Calculated properties

Ti2AuZnSb3 (space group P4/mbm, No. 127) by r2SCAN+rVV10 → site magnetic moment (max.) 1.06 Bohr magnetons, μ_0M_s 0.00 T, absolute value of the spin polarization at EF 0.00 %, energy of the lowest non-ferromagnetic order relative to the ferromagnetic state -46 meV per magnetic atom
LiCoN (space group Pnma) by r2SCAN → site magnetic moment (max.) 1.39 Bohr magnetons, μ_0M_s 0.00 T, energy of the lowest non-ferromagnetic order relative to the ferromagnetic state -55 meV per magnetic atom
La2FeS4 (space group P2/c, No. 13) by r2SCAN+rVV10 → site magnetic moment (max.) 3.27 Bohr magnetons, μ_0M_s 0.00 T, energy of the lowest non-ferromagnetic order relative to the ferromagnetic state -1 meV per magnetic atom
CuO (space group P4/mbm, No. 127) by r2SCAN+U → site magnetic moment (max.) 0.66 Bohr magnetons, μ_0M_s 0.29 T, energy of the lowest non-ferromagnetic order relative to the ferromagnetic state -67 meV per magnetic atom [observed: CuO (C2/c): ordered moment = 0.64 μB (for Cu)]